Simulation summary

ZrTa5C6 [P-3m1, no. 164] by PBEsol -> volume 11 Å³/atom
PbHfO2S [P4/mmm, no. 123], at 2.5 GPa by PET-OMAD-S (machine-learned potential) -> volume 17 Å³/atom
CaSnS3 [R3m, no. 160] by PET-OMat-S (machine-learned potential) -> volume 23 Å³/atom
ordered W0.5Mo0.5Se1.5Te0.5 [P3m1, no. 156] by PBE+D3(BJ) -> volume 21 Å³/atom
Cs3BrI2 [C2/m, no. 12] by AM05 -> volume 47 Å³/atom
MgSnSTe [P4/mmm, no. 123], at 2 GPa by PBE -> volume 25 Å³/atom
8H-ZnS [P63mc], +1% uniaxial strain along [0001] by Stillinger-Weber (force field) -> volume 20 Å³/atom; vs observed: unstrained ZnS (8-layer polytype, P63mc): volume = 19.71 Å³/atom (diffraction)
Na6LiAgS4 [C2/m, no. 12], +1% biaxial strain in the (010) plane by PBEsol -> volume 23 Å³/atom
PbSiGe2 [P-4m2], +1% uniaxial strain along [110] by AM05 -> volume 26 Å³/atom
RhIrO4 [Cmmm, no. 65], at 16 GPa by PBEsol -> volume 10 Å³/atom
ordered Cd0.5Hg0.5S0.5Se0.5 [R3m, no. 160], at 2 GPa by PBEsol -> volume 26 Å³/atom
L10 MnNi, at 12 GPa by r²SCAN (remark: doubtful: the run may have ended in a false, metastable or unconverged electronic or spin state) -> volume 11 Å³/atom; vs observed: MnNi (P4/mmm) at ambient pressure: volume = 11.89 Å³/atom (diffraction)